DFT results

## Zr4In5 (I4/mmm, No. 139), (411)-oriented surface
r²SCAN results
work function: 4.08 eV

## MgSc2S3 (I4/mmm, No. 139)
r²SCAN results
magnetic moment: 0.00 μB/atom

## PbS (Pnma, No. 62)
HSE06+D3 results
theoretical band gap: 1.70 eV
lab value: PbS (NaCl type, Fm-3m): band gap = 0.42 eV

## SrTiSi2O7 (Cmcm)
r²SCAN results
density: 3.68 g/cm³
energy above competing phases: 13 meV/atom
cohesive energy: 6.46 eV/atom

## Sm3GaO6 (Cmc2_1, No. 36), (110)-oriented surface
r²SCAN results
surface energy: 1.09 J/m2

## defect chalcopyrite ZnAl2Te4
r²SCAN results
volume: 31.1 Å³/atom

## Cs2LiNbSe4 (Fddd)
r²SCAN+rVV10 with independent particles and HSE06's gap results
spread of the onset of absorption between polarisations: 0.50 eV
electronic permittivity by independent particles: 4.65
limiting solar efficiency of a film 500 nm thick: 6.3 %
absorption coefficient at 589 nm: 0.00 per μm

## Cs2Tb6N2Te7 (C2/m)
r²SCAN+rVV10 results
formation energy: -1.77 eV/atom

## ZrAs (Fm-3m)
PBEsol results
resistivity at 300 K: 33.6 μΩ cm
lab value: ZrAs (P63/mmc): resistivity = 393 μΩ cm (powder, 300 K, four-lead)

## TeOF2 (P21)
r²SCAN+rVV10 results
magnetic moment: 0.00 μB/atom

## Mg2Hg (Pnma, No. 62), (100)-oriented surface
PBEsol results
work function: 3.64 eV

## Ba(BF4)F (Pmn2_1, No. 31)
an optimally tuned hybrid (PBE-based, with a spin-orbit correction) results
theoretical excess of the least direct gap over the band gap, by the optimally tuned hybrid: 0.00 eV

## GeVO4 (I4_1md, No. 109), temperature: 300
r²SCAN results
share of the heat-carrying phonons' scattering that is by four-phonon collisions at 300 K by the Boltzmann equation in r2SCAN: 4.8 %
free path beyond which half of the heat is carried at 300 K by the Boltzmann equation in r2SCAN: 38.2 nm

## chalcopyrite ZnSiAs2
r²SCAN results
volume: 21.5 Å³/atom

## 3R-NbSe2
r²SCAN, from the optical spectrum results
plasma energy of the free electrons: 2.84 eV
lab value: NbSe2 (P63/mmc): plasma energy = 1.21 eV (along c, from the integrated optical conductivity, on a single crystal)

## Sr4SnN4 (P-1, No. 2)
r²SCAN+rVV10 results
lattice thermal conductivity along a at 300 K by the Boltzmann equation in r2SCAN: 3.23 W/(m K)
lattice thermal conductivity along b at 300 K by the Boltzmann equation in r2SCAN: 2.70 W/(m K)
lattice thermal conductivity along c at 300 K by the Boltzmann equation in r2SCAN: 2.62 W/(m K)
free path beyond which half of the heat is carried at 300 K by the Boltzmann equation in r2SCAN: 32.8 nm
mean lattice thermal conductivity with one isotope of each element at 300 K by the Boltzmann equation in r2SCAN: 2.92 W/(m K)
share of the heat-carrying phonons' scattering that is by four-phonon collisions at 300 K by the Boltzmann equation in r2SCAN: 6.9 %